First-principles data

Crystal  Symmetry  System  Method  Volume [Å³ per atom]  observed
Zr3Al  Pmmn  -  PBEsol  21  Zr3Al (Pm-3m): volume 21.18 Å³/atom (diffraction)
Bi<sub>2</sub>O<sub>2</sub>Te  I4/mmm  -  LDA  19  -
indium telluride In<sub>2</sub>Te  Cmcm  -1% biaxial strain parallel to (100)  HSE06  31  -
Mg-La-Zn-In compound MgLaZnIn  F-43m  -  HSE06  25  -
silver scandium fluoride Ag<sub>2</sub>ScF<sub>5</sub>  Immm  3 GPa  r2SCAN  14  -
Ti-Ag compound TiAg<sub>2</sub>  P4/nmm  -  EAM (force field)  17  -
InAl<sub>4</sub>P<sub>3</sub>As<sub>2</sub>  R3m  1.5 GPa  GFN1-xTB (tight binding)  22  -
Mg-Ti-Pd-In compound MgTiPdIn  P4mm  -  HSEsol  18  -